First-principles data

Q: What does PBEsol give for wurtzite InN [P63mc] (-2.4% uniaxial strain along [11-20], other dimensions held) (remark: without LO-TO splitting)?
A: The highest-frequency Γ mode without LO–TO splitting is 582 cm⁻¹.
As measured, InN (F-43m) has a highest zone-centre phonon of 457 cm⁻¹ (film, Raman scattering).

Task: estimate the r²SCAN result for ordered AlP0.4As0.2Sb0.4 [R3m] (remark: without LO-TO splitting).
Answer: highest-frequency Γ mode without LO–TO splitting 446 cm⁻¹

Task: estimate the r²SCAN result for ordered Mg0.2Hg0.8O [I4/m] (remark: without LO-TO splitting).
Answer: highest-frequency Γ mode without LO–TO splitting 395 cm⁻¹

Q: What does SG4 give for As1 In6 P3 Sb2 [P3m1] (remark: without LO-TO splitting)?
A: The highest-frequency Γ mode without LO–TO splitting is 309 cm⁻¹.

Q: What does r²SCAN give for Ag1 As1 F6 Rb2 [Fm-3m] (at the lattice parameters of Rb2NaAsF6) (remark: without LO-TO splitting)?
A: The highest-frequency Γ mode without LO–TO splitting is 519 cm⁻¹.

Q: What does r2SCAN+D3(BJ)-ATM give for MgLa2TiO6 [C2/m] (remark: without LO-TO splitting)?
A: The highest-frequency Γ mode without LO–TO splitting is 734 cm⁻¹.
When MgLa2TiO6 (P21/c) is measured, the highest zone-centre phonon is 722.2 cm⁻¹ (powder, Raman).

Task: estimate the PBEsol result for Cu2 In1 Pd2 Sn1 [I4mm] (remark: without LO-TO splitting).
Answer: highest-frequency Γ mode without LO–TO splitting 212 cm⁻¹

Q: What does BEEF-vdW give for Au1 Bi1 In1 [F-43m] (remark: without LO-TO splitting)?
A: The highest-frequency Γ mode without LO–TO splitting is 84 cm⁻¹.

Task: estimate the PET-OMAD-S (machine-learned potential) result for NbMo2Ir [Ama2] (remark: without LO-TO splitting).
Answer: highest-frequency Γ mode without LO–TO splitting 285 cm⁻¹

Task: estimate the HSE06 result for Al1 Pt2 Sr1 Ti1 [I-4m2] (remark: without LO-TO splitting).
Answer: highest-frequency Γ mode without LO–TO splitting 308 cm⁻¹

Task: estimate the SevenNet-l3i5 (machine-learned potential) result for La3 Mg1 O1 [Pm-3m] (remark: without LO-TO splitting).
Answer: highest-frequency Γ mode without LO–TO splitting 282 cm⁻¹

Q: What does HSE12s give for Si1 Ta1 [I41md] (at the lattice parameters of TaAs) (remark: without LO-TO splitting)?
A: The highest-frequency Γ mode without LO–TO splitting is 382 cm⁻¹.

Task: estimate the r²SCAN result for CuAu-ordered GaAlN2 [P-4m2] (+2.25% shear strain between [100] and [001]) (remark: without LO-TO splitting).
Answer: highest-frequency Γ mode without LO–TO splitting 712 cm⁻¹

Task: estimate the r²SCAN result for ordered Cs0.5Rb0.5BiS2 [C2] (shear strain of +1.2% between the [100] and [010] directions) (remark: without LO-TO splitting).
Answer: highest-frequency Γ mode without LO–TO splitting 305 cm⁻¹

Task: estimate the PET-OMat-S (machine-learned potential) result for C4 Nb2 Si1 Ti1 [P3m1] (remark: without LO-TO splitting).
Answer: highest-frequency Γ mode without LO–TO splitting 695 cm⁻¹

Q: What does PET-OMat-S (machine-learned potential) give for ordered Cd0.6Mg0.4Se0.2Te0.8 [R3m] (remark: without LO-TO splitting)?
A: The highest-frequency Γ mode without LO–TO splitting is 267 cm⁻¹.

Q: What does r²SCAN give for Au1 Ni1 Pd1 Sn2 [P3m1] (under biaxial strain of +1% in the (10-10) plane) (remark: without LO-TO splitting)?
A: The highest-frequency Γ mode without LO–TO splitting is 207 cm⁻¹.

Q: What does r²SCAN give for Al1 As1 Bi1 Ga1 [Pmc21] (remark: without LO-TO splitting)?
A: The highest-frequency Γ mode without LO–TO splitting is 346 cm⁻¹.

Task: estimate the r²SCAN result for Al1 As3 Ga2 [P31m] (remark: without LO-TO splitting).
Answer: highest-frequency Γ mode without LO–TO splitting 358 cm⁻¹

Task: estimate the PET-OMAD-S (machine-learned potential) result for Au1 Ta3 [P4/mmm] (remark: without LO-TO splitting).
Answer: highest-frequency Γ mode without LO–TO splitting 175 cm⁻¹

Task: estimate the r²SCAN result for Al1 Co2 Ge2 [P-3m1] (under biaxial strain of -2% in the (0001) plane) (remark: without LO-TO splitting).
Answer: highest-frequency Γ mode without LO–TO splitting 387 cm⁻¹

Q: What does PBEsol give for Au1 Ca2 Pd1 [Fm-3m] (under biaxial strain of -0.5% in the (110) plane) (remark: without LO-TO splitting)?
A: The highest-frequency Γ mode without LO–TO splitting is 218 cm⁻¹.

Q: What does PET-MAD-S 1.6 (machine-learned potential) give for Ge9 Si2 Sn1 [P3m1] (remark: without LO-TO splitting)?
A: The highest-frequency Γ mode without LO–TO splitting is 381 cm⁻¹.

Task: estimate the PBEsol result for C15 ZrCr2 (remark: without LO-TO splitting).
Answer: highest-frequency Γ mode without LO–TO splitting 348 cm⁻¹

Task: estimate the PBEsol result for ordered In0.5Ga0.25Al0.25Te [C2] (remark: without LO-TO splitting).
Answer: highest-frequency Γ mode without LO–TO splitting 312 cm⁻¹

Task: estimate the r²SCAN result for As2 In3 P1 [Imm2] (remark: without LO-TO splitting).
Answer: highest-frequency Γ mode without LO–TO splitting 310 cm⁻¹

Q: What does r2SCAN+D3(BJ) give for Br1 O1 Sr1 [C2/m] (remark: without LO-TO splitting)?
A: The highest-frequency Γ mode without LO–TO splitting is 853 cm⁻¹.

Q: What does PBEsol give for Cu5 In1 [C2/m] (remark: without LO-TO splitting)?
A: The highest-frequency Γ mode without LO–TO splitting is 237 cm⁻¹.

Task: estimate the HSE06 result for AlBNP [Pmm2] (-3% biaxial strain in the (010) plane, other dimensions held) (remark: without LO-TO splitting).
Answer: highest-frequency Γ mode without LO–TO splitting 889 cm⁻¹

Q: What does PBEsol give for C1 Ge3 Si2 [Imm2] (shear strain of +2.25% between the [010] and [100] directions) (remark: without LO-TO splitting)?
A: The highest-frequency Γ mode without LO–TO splitting is 644 cm⁻¹.

Q: What does HSE06 give for Sc3Se2S [Immm] (+1% uniaxial strain along [001]) (remark: without LO-TO splitting)?
A: The highest-frequency Γ mode without LO–TO splitting is 384 cm⁻¹.

Task: estimate the r²SCAN result for RhAsSe [P213] (remark: without LO-TO splitting).
Answer: highest-frequency Γ mode without LO–TO splitting 274 cm⁻¹